Computed values

- RhAl3 (Pm-3m, No. 221): PET-MAD-S 1.6 (machine-learned potential) volume 14.0 Å3/atom
- Pb2SnTiO6 (Pmm2): LDA volume 12.7 Å3/atom
- In3BN4 (Pm, No. 6): PBEsol volume 12.8 Å3/atom
- Zr2CoCu (Pm), +1.5% uniaxial strain along [001]: SevenNet-l3i5 (machine-learned potential) volume 17.1 Å3/atom
- Hf3TiSi8 (C222, No. 21), +1% biaxial strain in the (001) plane: PET-MAD-S 1.6 (machine-learned potential) volume 15.8 Å3/atom
- Co2Ni3Si10 (Immm, No. 71), -1% biaxial strain in the (001) plane: PBEsol volume 12.5 Å3/atom
- Ge3Si (P-4m2, No. 115): GFN1-xTB (tight binding) volume 23.7 Å3/atom
- monoclinic ZrO2 (P21/c, No. 14), +1.6% biaxial strain in the (010) plane: rigid-ion Morse (force field) volume 12.0 Å3/atom [expt.: unstrained ZrO2 (P21/c): volume 11.88 Å³/atom (diffraction)]